First-principles data

zinc-blende CdSe (F-43m), +0.8% biaxial strain in the (111) plane
functional: PBEsol+D3(BJ)
electron band mass: 0.04 m₀
lab value: CdSe (F-43m): electron mass = 0.119 m_e (film, doped, 10.5 nm, 4.2 K, cyclotron resonance)

orthorhombic ordered Sr1.5Ca0.5ZnN2 (Amm2)
functional: optB88-vdW
electron band mass: 0.36 m₀

GaP (gallium monophosphide)
functional: r2SCAN meta-GGA
electron band mass: 0.30 m₀
lab value: electron mass = 0.35 m_e (zincblende)

tetragonal ordered Ga0.5Al0.5P (P-4m2)
functional: r2SCAN meta-GGA
remark: doubtful
electron band mass: 0.42 m₀

rhombohedral ordered Mg0.5Zn0.5Se (R-3m), shear strain of +3.38% between the [11-20] and [0001] directions
functional: r2SCAN meta-GGA
remark: doubtful
electron band mass: 0.28 m₀

tetragonal MgZn2S3 (I-4m2)
functional: GGA-PBEsol
electron band mass: 0.19 m₀

AlN (aluminium nitride)
functional: GLLB-SC
electron band mass: 0.32 m₀

InAl2P3 (P3m1)
functional: GGA-PBEsol
electron band mass: 0.34 m₀

LiF (lithium fluoride), +1% biaxial strain parallel to (111), zero out-of-plane strain
functional: GGA-PBE
electron band mass: 0.83 m₀

cubic Rb4I3F (Pm-3m)
functional: WC
electron band mass: 0.37 m₀

trigonal In2AlN3 (P-3m1), uniaxial strain ε = +2.4% along [0001]
functional: revPBE
electron band mass: 0.16 m₀

cubic ordered Cs0.75K0.25F (Pm-3m)
functional: GGA-PBE
electron band mass: 0.47 m₀

rhombohedral NaInO2 (sodium indate) (R-3m), uniaxial strain ε = +1% along [0001]
functional: DFT-LDA
electron band mass: 0.27 m₀

wurtzite cadmium(II) telluride (P6_3mc)
functional: GGA-PBEsol
electron band mass: 0.06 m₀
lab value: CdTe (phase not stated): electron mass = 0.096 m_e (zone-centre band edge, estimated for 0 K)

cubic ordered Mg0.75Cd0.25Te (P-43m)
functional: r2SCAN meta-GGA
electron band mass: 0.19 m₀

tetragonal ZrO2 (zirconium oxide) (P4_2/nmc), uniaxial strain ε = +1% along [110]
functional: GGA-PBE
electron band mass: 0.80 m₀